First-principles data

Sr2ZnN2 (space group I4/mmm) (at 5 GPa) was studied in DFT (PBEsol) (remark: without LO-TO splitting), where its highest zone-center phonon equals 689 cm-1.
Within DFT-LDA, CuIr (space group P4/mmm) (remark: without LO-TO splitting) is found to have a highest zone-center phonon of 259 cm-1.
Within DFT (PBEsol), hexagonal LiPt (space group No. 187) (remark: without LO-TO splitting) is found to have a highest zone-center phonon of 436 cm-1.
Within SevenNet-0 (machine-learned potential), tetragonal TaRuNiAl (space group No. 99) (remark: doubtful: it relaxed to a cell whose proportions differ from the given one's by over 8%; without LO-TO splitting) is found to have a highest zone-center phonon of 259 cm-1.
orthorhombic AsAlNP (space group No. 25) was studied in DFT (PBEsol) (remark: without LO-TO splitting), where its highest zone-center phonon equals 691 cm-1.
Within DFT (PBE), B1 sodium fluoride (remark: without LO-TO splitting) is found to have a highest zone-center phonon of 226 cm-1. In experiments on NaF (Fm-3m), the highest zone-centre phonon is 250.5 cm⁻¹.
Within SevenNet-l3i5 (machine-learned potential), VSe (space group P63/mmc) (remark: not the ground state; without LO-TO splitting) is found to have a highest zone-center phonon of 183 cm-1.
Within DFT (PBEsol), Hf2Li (space group I4/mmm) (remark: without LO-TO splitting) is found to have a highest zone-center phonon of 374 cm-1.
cubic lithium zinc nitride (LiZnN) (space group No. 216) (under 5 GPa) was studied in PET-MAD-S 1.6 (machine-learned potential) (remark: without LO-TO splitting), where its highest zone-center phonon equals 509 cm-1.
Within DFT (PBEsol), tetragonal WVN (space group No. 129) (remark: without LO-TO splitting) is found to have a highest zone-center phonon of 570 cm-1.
Within DFT (PBEsol), beta-Sn (space group I41/amd) (+2.4% biaxial strain in the (001) plane) (remark: without LO-TO splitting) is found to have a highest zone-center phonon of 116 cm-1. In the lab, unstrained Sn (beta-Sn, body-centred tetragonal, I41/amd) shows a highest zone-centre phonon of 125.1 cm⁻¹ (300 K, Raman scattering).
full-Heusler HfNi2Sn (space group Fm-3m) was studied in DFT (PBEsol) (remark: without LO-TO splitting), where its highest zone-center phonon equals 178 cm-1.
Within PET-OMAD-S (machine-learned potential), rock-salt ZrC (space group Fm-3m) (at 4 GPa) (remark: without LO-TO splitting) is found to have a highest zone-center phonon of 415 cm-1. In experiments on ZrC (Fm-3m) at ambient pressure, the zone-centre TO phonon is 13 THz, or 434 cm⁻¹ (zone-centre optical mode, TO and LO not distinguished).
Within DFT (PBEsol), loellingite iron diarsenide (+3% strain applied along the [100] axis) (remark: without LO-TO splitting) is found to have a highest zone-center phonon of 325 cm-1.
tetragonal Na2HgS2 (space group No. 139) was studied in SevenNet-0 (machine-learned potential) (remark: without LO-TO splitting), where its highest zone-center phonon equals 390 cm-1.
Ba2Si (space group Pnma) was studied in PET-OMAD-S (machine-learned potential) (remark: without LO-TO splitting), where its highest zone-center phonon equals 216 cm-1.
Within PET-OMat-S (machine-learned potential), trigonal YAlN2 (space group No. 156) (remark: without LO-TO splitting) is found to have a highest zone-center phonon of 690 cm-1.
hexagonal Y2O2S (space group P-3m1) was studied in DFT (PBEsol) (remark: without LO-TO splitting), where its highest zone-center phonon equals 461 cm-1.
Within DFT (PBEsol), rock salt yttrium antimonide (space group No. 225) (lattice parameters set to LaSb values) (remark: without LO-TO splitting) is found to have a highest zone-center phonon of 117 cm-1.
tetragonal zirconium silicon selenide (ZrSiSe) (space group No. 129) was studied in PET-OMAD-S (machine-learned potential) (remark: without LO-TO splitting), where its highest zone-center phonon equals 318 cm-1.
rhombohedral AlGaN2 (space group No. 166) was studied in DFT (PBEsol) (remark: without LO-TO splitting), where its highest zone-center phonon equals 683 cm-1.
Within DFT (PBEsol), TaNbN2 (space group P-6m2) (remark: without LO-TO splitting) is found to have a highest zone-center phonon of 617 cm-1.
Within DFT (PBEsol), galena (lead(II) sulfide) ((001)-plane biaxial strain: +3%) (remark: without LO-TO splitting) is found to have a highest zone-center phonon of 76 cm-1. In experiments on unstrained PbS (Fm-3m), the highest zone-centre phonon is 65.04 cm⁻¹ (300 K, zone-centre TO phonon).
Heusler TiAu2In was studied in DFT (PBEsol) (remark: without LO-TO splitting), where its highest zone-center phonon equals 149 cm-1.
Within DFT (PBEsol), cubic AgNi2Sn (space group No. 225) (remark: without LO-TO splitting) is found to have a highest zone-center phonon of 210 cm-1.
Within MACE-MPA-0 (machine-learned potential), tetragonal CsSnP (space group No. 129) (remark: without LO-TO splitting) is found to have a highest zone-center phonon of 410 cm-1.
c-boron nitride (+1.2% strain applied along the [110] axis) was studied in DFT (PBEsol) (remark: without LO-TO splitting), where its highest zone-center phonon equals 1053 cm-1. Experiment gives unstrained BN (zinc blende, F-43m) a highest zone-centre phonon of 1055 cm⁻¹ (UV Raman).
Within DFT (r2SCAN), hexagonal ZrWC2 (space group No. 187) (remark: without LO-TO splitting) is found to have a highest zone-center phonon of 740 cm-1.
Within PET-OMAD-S (machine-learned potential), GaF3 (space group R-3c) (remark: without LO-TO splitting) is found to have a highest zone-center phonon of 636 cm-1.
hcp Ag (space group P63/mmc) (+3% uniaxial strain along [1-100]) was studied in CHGNet 0.3.0 (machine-learned potential) (remark: without LO-TO splitting), where its highest zone-center phonon equals 124 cm-1.
rock salt lanthanum phosphide (space group No. 225) (under 2 GPa) was studied in MACE-MPA-0 (machine-learned potential) (remark: without LO-TO splitting), where its highest zone-center phonon equals 173 cm-1.
hexagonal TaReMoP3 (space group No. 174) was studied in PET-OMAD-S (machine-learned potential) (remark: without LO-TO splitting), where its highest zone-center phonon equals 414 cm-1.